ordered AlAs₀.₅Sb₀.₅ in F4̄3m, #216 ((001) in-plane biaxial strain of -0.5%) was studied in HSE06@PBE, where its calculated energy band gap equals 1.14 eV.
Within rev-vdW-DF2, ordered WS₁.₅Se₀.₅ in Imm2, #44 is found to have a calculated energy band gap of 0.95 eV.
Within PBE0@PBE, ordered W₀.₅Mo₀.₅O₃ in Cmcm, #63 (Cmcm chemical order, 67% hetero-pairs) is found to have a calculated energy band gap of 2.44 eV.
When Ag2GeS3 (Cmc21) is measured, the band gap is 2.04 eV (powder, UV-vis diffuse reflectance). Ag₂GeS₃ in Cmc2₁, #36 was studied in PBE0@PBE, where its calculated energy band gap equals 2.37 eV.
A sheet of Sn4S5Se3 was studied in r2SCAN, where its calculated energy band gap equals 1.28 eV.
Within PBEsol0, ScInGaN3 in C2/m is found to have a calculated energy band gap of 3.47 eV.
InAgO in C2/c was studied in RPBE, where its calculated energy band gap equals 0.00 eV.
ordered In₀.₅Sc₀.₅N in P3m1, #156 (+2% [11̄00] uniaxial strain, lateral dimensions fixed) was studied in rev-vdW-DF2, where its calculated energy band gap equals 1.22 eV.
Within rev-vdW-DF2, NbSn3Se8 in P-6m2 is found to have a calculated energy band gap of 0.00 eV.
In the lab, WSi2 (hexagonal, P6222) shows a band gap of 0.4 eV (film, resistivity vs temperature). Within r2SCAN, hexagonal WSi₂ (+2% equibiaxial strain in (112̄0), other strain components zero) is found to have a calculated energy band gap of 0.16 eV.
A 2D sheet of PbHfNP (in-plane εxx = εyy = +3%) was studied in LDA, where its calculated energy band gap equals 0.00 eV.
LaMnRuSi₂ in I4̄m2, #119 (+3% [100] uniaxial strain, lateral dimensions fixed) was studied in r2SCAN, where its calculated energy band gap equals 0.00 eV.
In2ScAlN4 in R3m (+1% biaxial strain in the (0001) plane) was studied in PBEsol, where its calculated energy band gap equals 1.54 eV.
Within HSE06@PBE, Y₃GeF₅ in P6̄2m, #189 is found to have a calculated energy band gap of 0.74 eV.
In the lab, Ba0.5Sr0.5TiO3 (alloy, Pm-3m) shows an optical gap of 3.96 eV (film). ordered Ba₀.₅Sr₀.₅TiO₃ in P4/mmm, #123 (+3% [001] uniaxial strain) was studied in PBE, where its calculated energy band gap equals 1.76 eV.
Measurements on Nb3Si (Pm-3m) find a band gap of 0 eV (Cu3Au type, a metal, no gap). Cu3Au-type Nb₃Si was studied in PBE, where its calculated energy band gap equals 0.00 eV.